{"formula": "MgZn₃Te₄", "sg": "R3m", "xc": "PBE0-1/3", "calculated minimum direct band gap [eV]": 3.385, "observed": "MgZn3Te4 (alloy, F-43m): band gap = 2.4 eV (UV-vis-NIR transmittance)"}
{"formula": "LiBa2AgP2", "sg": "P-6m2", "xc": "GGA-PBEsol", "calculated minimum direct band gap [eV]": 0.711}
{"formula": "hexagonal La₂O₃", "xc": "OFR2", "calculated minimum direct band gap [eV]": 3.956, "observed": "La2O3 (C-form, Ia-3): optical gap = 5.6 eV (film, onset of strong absorption, UV absorption edge)"}
{"formula": "calcite-type CdCO₃", "case": "at 3 gigapascals", "xc": "GLLB-SC", "calculated minimum direct band gap [eV]": 6.088}
{"formula": "polar orthorhombic ZrO₂", "case": "+1% (010) biaxial strain, out-of-plane dimension fixed", "xc": "HSE06 hybrid DFT", "calculated minimum direct band gap [eV]": 5.600, "observed": "unstrained ZrO2 (monoclinic, P21/c): smallest direct gap = 5.3 eV (electron energy loss spectroscopy)"}
{"formula": "NaAlS₂", "sg": "R3̄m", "xc": "r2SCAN meta-GGA", "calculated minimum direct band gap [eV]": 1.600}
{"formula": "Rb2CsKAg4Se4", "sg": "C2/m", "xc": "HSE06 hybrid DFT", "calculated minimum direct band gap [eV]": 1.048}
{"formula": "HfTi₂O₆", "sg": "Cm", "xc": "r2SCAN meta-GGA", "calculated minimum direct band gap [eV]": 2.820}
{"formula": "Ga2PAs", "sg": "P3m1", "xc": "WC", "calculated minimum direct band gap [eV]": 0.786, "observed": "GaP0.5As0.5 (alloy, F-43m): smallest direct gap = 2.04 eV (polycrystal, 1e+17 carriers per cm³, 300 K, electroreflectance)"}
{"formula": "rhombohedral LaAlO₃", "sg": "R3̄c", "case": "uniaxial strain ∥ [0001]: +1.6%, transverse dimensions constant", "xc": "AM05", "calculated minimum direct band gap [eV]": 3.839, "observed": "unstrained LaAlO3 (R-3c): band gap = 5.6 eV (single crystal, optical measurement)"}
{"formula": "Sr₂CdAsSb", "sg": "Cmc2₁", "xc": "r2SCAN meta-GGA", "calculated minimum direct band gap [eV]": 0.737}
{"formula": "Al₄NPAs₂", "sg": "P4̄2m", "case": "+2% (001) biaxial strain, out-of-plane dimension fixed", "xc": "HSE06 hybrid DFT", "calculated minimum direct band gap [eV]": 0.758, "ΔE vs. the undeformed cell [meV atom⁻¹]": 9.982, "direction-averaged in-plane stress σip (positive for tension) [GPa]": 4.178}